Simulation summary

SbGaO2Se in P4mm was studied in r²SCAN, where its calculated Eg^dir equals 2.055 eV.
Within HSE06, K2NiF4-type SnSr2O4 in I4/mmm (at 3 GPa) is found to have a calculated Eg^dir of 5.139 eV and a median photon energy hν for optical transitions of 11.16 eV. Experiment gives SnSr2O4 (Cmce) at ambient pressure an optical gap of 4.6 eV (roughly, at an unstated temperature, by optical absorption).